First-principles data

* C12H13ClN2O4 (P2_1, monoclinic): r2SCAN+rVV10 computed band gap 3.07 eV
* VNbLi2S4 (P-6m2, hexagonal): r2SCAN meta-GGA computed band gap 0.11 eV
* FrBrCl2 (R-3m): r2SCAN+rVV10 computed band gap 2.67 eV
* Tl2ZnCl2F2 (C2/m): HSE06 hybrid DFT computed band gap 4.45 eV
* ZrSc2Rb2S6 (C2/m, monoclinic): HSE06 hybrid DFT computed band gap 2.47 eV
* La3GaSe6 (Cmc21): r2SCAN+rVV10 computed band gap 2.07 eV
* ZrNpScO6 (P4_2nm, tetragonal): r2SCAN meta-GGA computed band gap 1.02 eV
* eta-manganese(II) nitride: HSE06 hybrid DFT computed band gap 0.00 eV
* forsterite (magnesium orthosilicate) (Pnma, orthorhombic): GW (G0W0 from r2SCAN) computed band gap 8.39 eV [observed: band gap = 8.4 eV (forsterite, single crystal)]
* USc6O12 (R-3, rhombohedral): HSE06 hybrid DFT computed band gap 3.92 eV
* Nb2Si (Pnma, orthorhombic): r2SCAN meta-GGA computed band gap 0.00 eV
* NpTl2Cs3Cl9 (P-3m1, trigonal): HSE06 hybrid DFT computed band gap 1.64 eV
* TlPSeS2 (Immm, orthorhombic): HSE06 hybrid DFT computed band gap 2.15 eV
* TcHICl6 (P1, triclinic): r2SCAN+rVV10 computed band gap 1.53 eV
* C20H20AgF6N4P (I-4): HSE06 hybrid DFT computed band gap 4.08 eV
* YPtF7 (P21/c): HSE06 hybrid DFT computed band gap 4.65 eV
* MnRbAsCl6 (P312, trigonal): HSE06 hybrid DFT computed band gap 4.45 eV
* scandium(III) telluride (Sc2Te3) (Immm, orthorhombic): HSE06 hybrid DFT computed band gap 0.58 eV
* LiCs2AsI6 (Fm-3m, cubic): HSE06 hybrid DFT computed band gap 2.13 eV
* Fe4CoLa2Sr3O15 (R-3m, rhombohedral): r2SCAN+U computed band gap 0.00 eV
* Ti5CsSe8 (C2/m, monoclinic): HSE06 hybrid DFT computed band gap 0.78 eV
* Na3BiMg2O6 (C2/m): GW (G0W0 from r2SCAN) computed band gap 4.51 eV
* orthorhombic perovskite samarium scandate: HSE06 hybrid DFT (remark: 4f levels left out) computed band gap 6.23 eV [observed: SmScO3 (Pnma): band gap = 5.55 eV (film, ellipsometry)]
* Ti2PuCaO6 (Pc, monoclinic): r2SCAN+U computed band gap 0.52 eV